Computed values

FeRu3 (P63/mmc), (0001) surface, 10.4 Å film / r2SCAN meta-GGA (remark: doubtful) / work function φ: 5.00 eV
CNNbZr (R3m), (112̄0) surface plane, 4.8 Å film / r2SCAN meta-GGA / work function φ: 3.42 eV
CoGa₃ (P4₂/mnm), (100) surface plane, 15.7 Å film / DFT-LDA / work function φ: 4.55 eV
CuO (P4₂/mmc), (101) surface plane, 7.6 Å film / DFT (PBEsol) / work function φ: 5.44 eV; vs lab value: CuO (C2/c): work function 5.34 eV (photoemission)
face-centered cubic Rh, (111) surface plane, 19.7 Å film / DFT (PBE) / work function φ: 5.15 eV; vs lab value: work function 5.46 eV (single crystal, (111) face, recommended value from a review of measurements)
Mo₃W₂ (C2/m), (100) surface plane, 19.2 Å film / DFT (PBE) / work function φ: 4.16 eV
Al₂BaIn₂ (Imm2), (010) surface plane, 4.7 Å film / DFT (PBEsol) / work function φ: 3.69 eV
CaF2-type NiSi₂, (111) surface plane, 12.4 Å film / DFT (PBEsol) / work function φ: 4.56 eV; vs lab value: NiSi2 (Fm-3m): work function 5.03 eV
InBi (P4/nmm), (100) surface, 9.8 Å film / DFT (PBEsol) / work function φ: 4.06 eV
WMoGeSi3 (Amm2), (010) surface, 9.1 Å film / DFT (PBEsol) / work function φ: 4.38 eV
AlGaTi₂ (Pmmm), (110) surface plane, 9.3 Å film / DFT-LDA / work function φ: 4.52 eV
3R-MoSSe (R3m), 2D form, 4 layers / PBE+D3(BJ) (remark: doubtful) / work function φ: 5.75 eV
α-BMo, (110) surface plane, 6.5 Å film / DFT (PBEsol) / work function φ: 4.67 eV
TaTi (Cmmm), (010) surface plane, 9.3 Å film / DFT (PBEsol) / work function φ: 4.17 eV
IrNiGe2 (Pmn21), (100) surface, 5.4 Å film / PW91 / work function φ: 4.55 eV
ScVAl2 (Pmmm), (110) surface, 4.6 Å film / DFT (PBEsol) / work function φ: 3.92 eV
PdSi₂Ti (P2₁/m), (010) surface plane, 3.5 Å film / DFT-LDA / work function φ: 4.55 eV
Ta2NbN3 (P-62m), (10-10) surface, 18.0 Å film / DFT (PBEsol) / work function φ: 4.69 eV
C₃Hf₂Zr (Immm), (001) surface plane, 14.6 Å film / DFT (PBE) / work function φ: 3.58 eV
Ge₂MoW, thin film exposing the (101̄0) face, about 8 Å thick, with P for the outermost Ge / r2SCAN meta-GGA / work function φ: 4.71 eV
NbC, (001) film, about 11 Å thick, with Ta for the outermost Nb / DFT (PBE) / work function φ: 3.69 eV
MoS₂Se₂Ta (Cm), 2D form, 2 layers / MS2 (remark: doubtful) / work function φ: 5.85 eV
In₆S₂Se₃Te, substitutional I impurity at the S site in a sheet, 1 in 6 / PBE+D4 (remark: doubtful) / work function φ: 3.89 eV
MoSi₄W (P4/mmm), (110) surface plane, 4.6 Å film / DFT (PBE) / work function φ: 4.43 eV
NiRu (P4/mmm), (110) surface plane, 7.3 Å film / DFT (PBEsol) / work function φ: 5.08 eV
AlN₃Zr₂ (I4/mmm), (001) surface plane, 6.7 Å film / DFT (PBEsol) / work function φ: 2.79 eV
BiNa₆Sb (P6̄m2), (112̄0) surface plane, 8.0 Å film / DFT (PBEsol) / work function φ: 3.55 eV
MoW (Cmmm), (010) surface plane, 11.1 Å film / r2SCAN meta-GGA / work function φ: 4.65 eV
MnP-type GeNi, (010) surface plane, 7.0 Å film / revPBE / work function φ: 4.42 eV
VMoN2 (P63/mmc), (10-10) surface, 9.7 Å film / r2SCAN meta-GGA / work function φ: 4.66 eV
YGaAl2N4 (C2/m), (010) surface, 4.6 Å film / DFT-LDA / work function φ: 4.50 eV
NiPtV (Imm2), (100) surface plane, 6.6 Å film / DFT (PBEsol) / work function φ: 4.69 eV